PbCdSTe (P4/mmm, tetragonal) was studied in revPBE, where its density of states within about 0.2 eV of the Fermi level equals 0.140 states/eV per atom.
A15 Cr3Pt (Pm-3n) (started as Pm-3n) was studied in DFT (r2SCAN), where its density of states within about 0.2 eV of the Fermi level equals 1.456 states/eV per atom.
MgZn (Pm-3m) (at 5 GPa) was studied in DFT-PBEsol, where its density of states within about 0.2 eV of the Fermi level equals 0.300 states/eV per atom and its mean Fermi velocity equals 12.71 10⁵ m/s.
Within DFT-PBE, InBSb2 (P-4m2) (-1.5% uniaxial strain along [001]) (remark: doubtful) is found to have a density of states within about 0.2 eV of the Fermi level of 0.086 states/eV per atom.
Within DFT-PBEsol, Ge₃C (P3m1, trigonal) ((101̄0)-plane biaxial strain: -1.2%) is found to have a density of states within about 0.2 eV of the Fermi level of 0.133 states/eV per atom, an energy relative to the unstrained cell of 3.477 meV/atom and a mean in-plane stress, positive in tension of -2.641 GPa.
ZnRh (Pm-3m) was studied in DFT (LDA), where its density of states within about 0.2 eV of the Fermi level equals 0.778 states/eV per atom, its mean Fermi velocity equals 4.727 10⁵ m/s, its shear modulus (Hill average) equals 97.24 GPa, its Young's modulus (Hill average) equals 254.8 GPa, its elastic constant C11 equals 298.4 GPa and its elastic constant C12 equals 186.6 GPa.
Within DFT-PBE, PbGe (F4̄3m, cubic) is found to have a density of states within about 0.2 eV of the Fermi level of 0.166 states/eV per atom and a mean Fermi velocity of 8.121 10⁵ m/s.
Within DFT-PBE, Si₇C₃ (R3m, rhombohedral) ((0001)-plane biaxial strain: +1.5%) is found to have a density of states within about 0.2 eV of the Fermi level of 0.188 states/eV per atom and a mean in-plane stress, positive in tension of 2.222 GPa.
Li₃Hg (Pm3̄m, cubic) was studied in DFT-PBE, where its density of states within about 0.2 eV of the Fermi level equals 0.366 states/eV per atom and its mean Fermi velocity equals 8.260 10⁵ m/s.
W₄GeC₃ (P4̄3m, cubic) was studied in DFT (r2SCAN), where its density of states within about 0.2 eV of the Fermi level equals 0.403 states/eV per atom.
Within DFT-PBE, K₂ZnHgBr₆ (P4/mmm, tetragonal) (pressure: 4.5 GPa) is found to have a density of states within about 0.2 eV of the Fermi level of 0.050 states/eV per atom.
In experiments on unstrained CrVO4 (Cmcm), the ordered moment is 2.1 μB (powder, for Cr, 4.2 K, low-resolution neutron diffraction). CrVO₄ (Cmmm, orthorhombic) (under uniaxial strain of -3% in the [001] direction) was studied in DFT (r2SCAN), where its density of states within about 0.2 eV of the Fermi level equals 0.306 states/eV per atom, its spin polarisation near the Fermi level equals 99.96 % and its largest spin moment on one atom equals 2.469 μB.
Within DFT-PBE, Zr2Nb3N5 (R-3m) (at 20 GPa) is found to have a density of states within about 0.2 eV of the Fermi level of 0.383 states/eV per atom.
Within DFT (r2SCAN), Ti₃Co₂NiSi₃ (Amm2, orthorhombic) (under uniaxial strain of +3% in the [100] direction) is found to have a density of states within about 0.2 eV of the Fermi level of 0.605 states/eV per atom.
Within rSCAN, WC-type NbN (P-6m2) (at 6 GPa) is found to have a density of states within about 0.2 eV of the Fermi level of 0.089 states/eV per atom.
Lu₂FeAlO₆ (I4/m, tetragonal) was studied in TPSS (remark: not the ground state), where its density of states within about 0.2 eV of the Fermi level equals 0.412 states/eV per atom, its spin polarisation near the Fermi level equals -100 % and its largest spin moment on one atom equals 0.879 μB.
CrMnSe₂ (P3̄m1, trigonal) (pressure: 5 GPa) was studied in DFT (LDA) (remark: not the ground state), where its density of states within about 0.2 eV of the Fermi level equals 0.583 states/eV per atom, its spin polarisation near the Fermi level equals -34.25 % and its largest spin moment on one atom equals 3.648 μB.
Within DFT (LDA), WMoN2 (Pmm2) is found to have a density of states within about 0.2 eV of the Fermi level of 0.507 states/eV per atom and a mean Fermi velocity of 5.624 10⁵ m/s.
Within DFT (LDA), TiNi2Al (Fm-3m) is found to have a density of states within about 0.2 eV of the Fermi level of 0.844 states/eV per atom and a mean Fermi velocity of 2.891 10⁵ m/s.
Within DFT-PBE, Zr₃TaC₄ (R3̄m, rhombohedral) is found to have a density of states within about 0.2 eV of the Fermi level of 0.246 states/eV per atom.
Within DFT-PBEsol, a 2D sheet of TaRe₂S₅Se (remark: doubtful: the average over energy may be far from the value at the Fermi level itself, and can even change the other way) is found to have a density of states within about 0.2 eV of the Fermi level of 0.397 states/eV per atom.
MoAs₂ (C2/m, monoclinic) (+1.8% shear deformation between [001] and [010]) was studied in DFT-PBEsol, where its density of states within about 0.2 eV of the Fermi level equals 0.343 states/eV per atom, its energy relative to the unstrained cell equals 1.310 meV/atom and its shear stress equals 1.394 GPa.
Within DFT-PBE, Sr₂RuNbO₆ (P4/mmm, tetragonal) (pressure: 1.5 GPa) is found to have a density of states within about 0.2 eV of the Fermi level of 0.339 states/eV per atom, a spin polarisation near the Fermi level of 3.15 % and a largest spin moment on one atom of 0.135 μB.
ZrTi₂N₃ (P3̄m1, trigonal) (under uniaxial strain of -0.75% in the [0001] direction) was studied in LAK, where its density of states within about 0.2 eV of the Fermi level equals 0.357 states/eV per atom.